{"formula": "Sr16CuCo7Mo8O48", "sg": "P-1", "xc": "r²SCAN+U", "mass density [g/cm^3]": 5.72, "E_hull (compound itself excluded from the hull) [meV/atom]": 6}
{"formula": "K2SrNi4Ge4", "sg": "I4/mmm, tetragonal", "xc": "r²SCAN+rVV10", "mass density [g/cm^3]": 5.05, "E_hull (compound itself excluded from the hull) [meV/atom]": 78, "cohesive energy per atom [eV/atom]": 3.92, "total DOS at the Fermi energy [per eV per atom]": 0.55}
{"formula": "hafnium molybdate (HfMo2O8)", "sg": "P-3m1, trigonal", "xc": "r²SCAN+rVV10", "volume per atom [Å^3/atom]": 15}
{"formula": "MnFe", "sg": "Pmma, orthorhombic", "case": "(001) slab", "xc": "r²SCAN", "work function φ [eV]": 4.1}
{"formula": "AcNi2As2", "sg": "Pnma, orthorhombic", "case": "(010) slab, no spin", "xc": "r²SCAN", "γ_surf [J m-2]": 1.1}
{"formula": "TiVC2", "sg": "R-3m", "case": "(10-14) surface", "xc": "the study of adsorption in HSE06+D4 (starting from r²SCAN's structures)", "O adsorption energy (HSE06+D4) [eV]": 0.30}
{"formula": "LiAl3", "sg": "P63/mmc, hexagonal", "xc": "r²SCAN", "mass density [g/cm^3]": 2.28, "E_hull (compound itself excluded from the hull) [meV/atom]": 39, "cohesive energy per atom [eV/atom]": 3.15, "total DOS at the Fermi energy [per eV per atom]": 0.32}
{"formula": "CsKBa4O5", "sg": "P2/m, monoclinic", "xc": "r²SCAN+rVV10", "volume per atom [Å^3/atom]": 23}
{"formula": "VBO4", "sg": "I41/amd, tetragonal", "xc": "HSE", "computed min. direct gap [eV]": 2.43}
{"formula": "Bi2CrV2WO14", "sg": "P-1, triclinic", "case": "(001) slab", "xc": "r²SCAN+rVV10", "ionization potential (semilocal DFT) [eV]": 9.32, "EA (semi-local DFT) [eV]": 7.99}
{"formula": "Ti2Ru3Ga2", "sg": "I4/mmm, tetragonal", "xc": "SCAN", "ΔH_f [eV/atom]": -0.7}
{"formula": "MgTa2O6", "sg": "P42/mnm", "xc": "r²SCAN", "modulus of rigidity [GPa]": 102, "modulus of elasticity in tension [GPa]": 259}
{"formula": "Y2MgPo4", "sg": "Pnma, orthorhombic", "case": "(100) slab", "xc": "r²SCAN+rVV10", "ionization potential [eV]": 5.6}
{"formula": "La3AgO6", "sg": "P2/m, monoclinic", "xc": "HSEsol", "volume per atom [Å^3/atom]": 15}
{"formula": "FeCoAlB", "sg": "F-43m, cubic", "xc": "r²SCAN", "magnetization M [Bohr magnetons per atom]": 0.0}
{"formula": "CsTa20Te3Se5", "sg": "Cm, monoclinic", "xc": "r²SCAN+rVV10", "volume per atom [Å^3/atom]": 23}
{"formula": "Zr4Au2C3", "sg": "P-3m1", "xc": "r²SCAN", "modulus of rigidity [GPa]": 102, "modulus of elasticity in tension [GPa]": 256}
{"formula": "barium ditelluride (BaTe2)", "sg": "I4/mcm, tetragonal", "xc": "HSE", "computed min. direct gap [eV]": 1.94, "computed E_g (with SOC) [eV]": 1.06}
{"formula": "CaTa2F12", "sg": "P21, monoclinic", "xc": "r²SCAN+rVV10", "magnetization M [Bohr magnetons per atom]": 0.0}
{"formula": "triberyllium dinitride (Be3N2)", "sg": "P63/mmc, hexagonal", "experimental value": "Be3N2 (Ia-3): volume 6.75 Å³/atom (diffraction)", "xc": "r²SCAN+rVV10", "volume per atom [Å^3/atom]": 7}
{"formula": "SrCaLaBiO6", "sg": "Pc, monoclinic", "case": "(010) slab", "xc": "r²SCAN", "ionization potential [eV]": 5.8}
{"formula": "Rh3Bi4", "sg": "C2/m, monoclinic", "case": "(001) slab", "xc": "r²SCAN", "r2SCAN-calculated energy of nondissociative adsorption of CH4 [eV]": -0.07}
{"formula": "Nb31C32", "sg": "Pm-3m", "xc": "r²SCAN", "volume per atom [Å^3/atom]": 11}
{"formula": "mercury(II) chromate (HgCrO4)", "sg": "Pnma, orthorhombic", "xc": "HSE", "computed min. direct gap [eV]": 3.29}